DFT results

| compound | space group | case | measured | functional | remark | result |
|---|---|---|---|---|---|---|
| WAlN2 | P3m1 | - | - | DFT-PBEsol | without LO-TO splitting | highest Γ-point phonon frequency 765 cm-1 |
| AlB2P2As | I-4m2 | - | - | PET-OMAD-S (machine-learned potential) | - | mean atomic volume 14.9 Å^3/atom |
| cubic SrF2 | Fm-3m | at 20 GPa | - | DFT-PBEsol | - | electron effective mass m* 0.51 m_0 |
| AlBNAs | R3m | -1% biaxial strain in the (0001) plane | - | mBJ | - | calculated band gap E_g 0.97 eV |
| rock-salt BaSe | Fm-3m | -0.75% biaxial strain in the (001) plane | unstrained BaSe (Fm-3m): volume = 35.94 Å³/atom (diffraction) | DFT-PBE | - | mean atomic volume 36.7 Å^3/atom |
| trigonal Cu2Al3 | P-3m1 | biaxially strained by +1% in the (0001) plane | - | DFT-PBE | - | average DOS within approximately ±0.2 eV of the Fermi level 0.260 states/eV per atom |
| rock-salt CdS | Fm-3m | - | CdS (wurtzite, P63mc): Debye temperature = 219 K (0 K) | PET-OMAD-S (machine-learned potential) | - | elastic-constant Debye temperature T_D 298.8 K |
| HfNiGe | F-43m | - | - | DFT-PBEsol | - | mean atomic volume 16.1 Å^3/atom |